Computed values

At the HSE level, wurtzite-kesterite SnZnAg2S4 ((001) in-plane biaxial strain of +0.75%) shows a volume of 23.5 Å³ per atom.
At the GGA-PBEsol level, monoclinic TaNbC (P21/m, #11) shows a formation energy of -0.61 eV per atom.
At the GGA-PBEsol level, stannite-type HgCu2SiTe4 (remark: doubtful: the gap is so narrow that the bands may be crossed or inverted) shows a calculated band gap of 0.05 eV.
At the r²SCAN+SOC level, PtIn2 (Fm-3m) shows a volume of 21.8 Å³ per atom. Experimentally, it has a volume of 21.48 Å³/atom (diffraction).
According to GGA-PBEsol, hexagonal Sn2PbFe3 (P6/mmm, #191) (remark: not the ground state) has a volume of 17.7 Å³ per atom.
According to rSCAN, orthorhombic SiSSe (I212121, #24) has a volume of 24.3 Å³ per atom.
According to r²SCAN, IrIn6 (P4/mmm) (+1.5% biaxial strain in the (110) plane) (remark: without LO-TO splitting) has a highest zone-center phonon frequency of 160 cm⁻¹.
At the r²SCAN+D3(BJ) level, 1T-HfSe2 (P-3m1, #164) (remark: doubtful: two programs disagree under rev-vdW-DF2) shows a lattice thermal conductivity along the c axis at 300 K of 2.349 W/(m K).
At the r²SCANh level, monoclinic Al2In6P5As3 (Cm, #8) shows a calculated smallest direct gap of 1.583 eV.
According to PET-OMat-S (machine-learned potential), HfFeGa5 (P4/mmm) has a lowest optical phonon at the zone centre (negative if imaginary) of 93.59 cm⁻¹.
According to HSE, Hf2RhAu3 (P4mm) (-0.5% uniaxial strain along [110]) has a density of states within about 0.2 eV of the Fermi level of 0.348 states/eV per atom, an energy relative to the unstrained cell of 0.368 meV/atom and a uniaxial stress, positive in tension of -1.344 GPa.
At the PET-OMAD-S (machine-learned potential) level, zircon-type VBiO4 (+3% strain applied along the [001] axis) shows a volume of 14.3 Å³ per atom. When unstrained VBiO4 (I41/amd) is measured, the volume is 14.63 Å³/atom (diffraction).
At the DFT-LDA level, tetragonal Cd2AsI (I-42d, #122) shows a calculated smallest direct gap of 0.549 eV.
At the HSE level, RhPb2 (I4/mcm) (on the lattice of RhSn2) (remark: without LO-TO splitting) shows a highest zone-center phonon frequency of 237 cm⁻¹.
According to GGA-PBEsol, monoclinic InScTe3 (P21/m, #11) has a transverse speed of sound in a polycrystal of 1.498 km/s and an elastic Debye temperature of 156.0 K.
According to DFT-LDA, omega-phase Ti (remark: without LO-TO splitting) has a highest zone-center phonon frequency of 226 cm⁻¹.
According to r²SCAN, MgZnGeSe2S2 (C2) has a calculated band gap of 2.22 eV.
According to HSE, hexagonal PtRuTi (P63/mmc, #194) has a density of states within about 0.2 eV of the Fermi level of 0.401 states/eV per atom.
According to r²SCAN, trigonal W2HfSiC4 (P3m1, #156) has a lowest optical phonon at the zone centre (negative if imaginary) of 69.67 cm⁻¹.
At the r²SCAN level, tetragonal ordered GeS0.5Se0.5 (I41/amd, #141) (under an applied pressure of 2 GPa) shows a lattice constant a of 5.463 Å, a lattice constant c of 10.90 Å, a density of 5.232 g/cm³, a mean distance to the nearest neighbour of 2.675 Å and a mean distance from the Ge site to its 6 nearest neighbours of 2.730 Å.
At the r²SCAN level, tetragonal Mn3Ti2Gd (P4/mmm, #123) (remark: not the ground state; doubtful) shows a formation energy of -0.02 eV per atom.
At the r²SCAN+SOC level, orthorhombic Ga2Al2InAs5 (Imm2, #44) shows a formation energy of -0.51 eV per atom.
At the HSE level, CaCdSi (P63/mmc) shows a density of states within about 0.2 eV of the Fermi level of 0.068 states/eV per atom, a shear modulus (Hill average) of 35.44 GPa, a Young's modulus (Hill average) of 85.92 GPa, an elastic constant C11 of 132.0 GPa, an elastic constant C12 of 49.16 GPa and an elastic constant C13 of 22.75 GPa.
According to OFR2, hexagonal MoSiB4 (P6/mmm, #191) (at the lattice parameters of MoAlB4) has a density of states within about 0.2 eV of the Fermi level of 0.480 states/eV per atom.